formula & symmetry & system & functional & remark & result & measured \\
\hline
zinc-blende GaAs & - & uniaxial strain ε = -2% along [001] & WC & without LO-TO splitting & highest optical phonon frequency at Γ 269 1/cm & unstrained GaAs (F-43m): highest zone-centre phonon 269 cm⁻¹ (far-infrared ellipsometry) \\
Ga$_3$Al$_4$P$_4$As$_3$ & R3m, no. 160 & - & MACE-MPA-0 (machine-learned potential) & - & lowest Γ-point phonon frequency excluding acoustic modes (imaginary reported as negative) 41.30 1/cm & - \\
AlB2-type MgB2 & P6/mmm & - & DFT (PBE) & - & Debye temperature Θ$_D$ from the average sound velocity 1037 K & Debye temperature 1050 K (fitted between 20 and 50 K, from the heat capacity's T³ term, on a powder) \\
GeSiO4 & P21 & +0.5% uniaxial strain along [100] & DFT (PBEsol) & - & E$_{strained}$ − E$_{unstrained}$ 0.023 meV per atom; stress along the uniaxial loading direction (positive for tension) 0.238 GPa & - \\
PdNi3Ge2Si2 & Pm & +1% uniaxial strain along [001] & DFT (PBEsol) & - & density of states N(E) averaged over approximately E$_F$ ± 0.2 eV 0.309 states/eV per atom; E$_{strained}$ − E$_{unstrained}$ 0.509 meV per atom; stress along the uniaxial loading direction (positive for tension) 0.921 GPa & - \\
ordered Sc$_{0.8}$Al$_{0.2}$N & R$\bar{3}$m, no. 166 & - & PBE+D2 & doubtful: it includes the strain energy of another functional's geometry & heat of formation -1.8 eV atom⁻¹ & - \\
TiSi$_2$O$_6$ & C2, no. 5 & (100)-plane biaxial strain: +2%, cell clamped out of plane & DFT (PBEsol) & - & direction-averaged hole mass m$_h$ (harmonic mean) 2.543 m_0 & - \\
CdCrTe$_2$ & Cm, no. 8 & - & DFT (PBEsol) & not the ground state & average distance from the Cr site to its 4 nearest neighbors 2.666 angstrom & - \\
ordered Ge$_{0.25}$Si$_{0.75}$O$_2$ & Cmmm, no. 65 & - & GLLB-SC & - & effective mass of electrons 0.47 m_0 & - \\
HfV$_3$C$_4$ & C2/m, no. 12 & - & DFT (r2SCAN) & - & density of states N(E) averaged over approximately E$_F$ ± 0.2 eV 0.490 states/eV per atom & - \\
GeSi$_2$O$_6$ & C2, no. 5 & biaxial ε$_∥$ = +2%, (001) plane & DFT (PBEsol) & - & effective mass of electrons 0.53 m_0 & - \\
Hf2ZrMoO8 & Amm2 & - & PET-OMat-S (machine-learned potential) & - & VRH shear modulus G 92.29 GPa; modulus of elasticity (Hill average) 235.6 GPa; Poisson's ratio from the Hill-averaged bulk and shear moduli 0.276; longitudinal acoustic velocity (polycrystalline average) 5.951 km/s; polycrystalline transverse sound velocity 3.309 km/s; Debye temperature Θ$_D$ from the average sound velocity 492.8 K & - \\
ordered Sn$_{0.2}$Si$_{0.8}$C & Cm, no. 8 & - & DFT (r2SCAN) & - & cell volume per atom 11 A^3/atom & - \\
Sc$_4$Al$_3$N$_7$ & Cm, no. 8 & - & PET-OMat-S (machine-learned potential) & - & heat of formation -1.6 eV atom⁻¹ & - \\
Li$_2$TaNbO$_6$ & R3, no. 146 & biaxial ε$_∥$ = +3%, (0001) plane & DFT (PBEsol) & - & calculated minimum direct energy gap 3.815 eV & - \\
Ca$_2$SbTaO$_6$ & I4/m, no. 87 & - & SevenNet-0 (machine-learned potential) & - & cell volume per atom 14 A^3/atom & - \\